Calculated properties

Task: estimate the r2SCAN+rVV10 result for 3R-tantalum carbosulfide.
Answer: energy barrier for interlayer sliding 2.13 meV Å⁻²

Q: What does r²SCAN give for LaPdAl$_2$ (Cmcm, orthorhombic)?
A: The ρ$_{calc}$ is 5.78 g cm⁻³, the energy relative to the most stable decomposition products is 5 meV/atom, the crystal binding energy relative to isolated atoms is 4.58 eV per atom and the electronic DOS g(E$_F$) is 0.47 per eV per atom.

Task: estimate the LDA result for Cs4Li3F7 (P321).
Answer: formation energy -2.93 eV per atom

Task: estimate the r²SCAN result for Zn4B6O13 (I-43m).
Answer: net magnetic moment μ 0.00 μ_B/atom

Task: estimate the r2SCAN+rVV10 result for CaThSi$_2$ (Pmmn, orthorhombic).
Answer: formation energy -0.66 eV per atom

Q: What does r2SCAN+rVV10 give for vanadyl arsenate (C2, monoclinic)?
A: The V/N is 11.5 Å^3/atom.
Experiment gives VO(AsO4) (P21/c) a volume of 11.92 Å³/atom (298 K, diffraction).

Task: estimate the PBEsol result for InAs: the InAs(110) surface with 1 O and 2 S added, structure 58aa18.
Answer: energy change from the start -0.92 eV

Task: estimate the a fit to the RPA's screening (on r2SCAN's bands) result for Na2MgCl4 (Pbam).
Answer: inverse range of the dielectric screening 1.27 Å⁻¹

Task: estimate the band alignment in G0W0 (on r2SCAN's bands) result for Li$_2$PbCl$_6$(001) surface (C2/m, monoclinic).
Answer: quasiparticle ionisation energy (IE) from G_0W_0 9.80 eV and one-shot GW electron affinity at the most stable facet 5.86 eV

Q: What does r²SCAN give for Li$_2$AlON (P6$_3$mc, hexagonal)?
A: The ρ$_{calc}$ is 2.51 g cm⁻³, the energy relative to the most stable decomposition products is 48 meV/atom and the crystal binding energy relative to isolated atoms is 4.67 eV per atom.

Q: What does r2SCAN+rVV10 give for GdOI (Pmmn, orthorhombic)?
A: The V/N is 27.5 Å^3/atom.

Task: estimate the HSE06 result for LiNbO3-type zinc metastannate (R3c, rhombohedral).
Answer: calculated smallest direct gap 3.21 eV
In the lab, ZnSnO3 (R3c) shows a band gap of 3.4 eV.

Task: estimate the PBEsol result for zircon-type neodymium chromate(V).
Answer: ρ$_{calc}$ 5.09 g cm⁻³ and electronic DOS g(E$_F$) 0.82 per eV per atom

Q: What does HSE (25% exact exchange in Si, 33% in Ge) give for Ge–10% Si alloy grown at 900 °C with Ga and Sb concentrations of 10^20.45 and 10^20 cm⁻³ respectively?
A: The acceptor ionization energy is 0.0140 eV.

Task: estimate the vdW-DF3-opt2 result for Pb$_3$(BO$_3$)$_2$ (C2/m, monoclinic).
Answer: formation energy -1.86 eV per atom

Task: estimate the PBEsol result for BaAg$_2$ (Imma, orthorhombic).
Answer: ρ$_{calc}$ 7.31 g cm⁻³ and electronic DOS g(E$_F$) 0.34 per eV per atom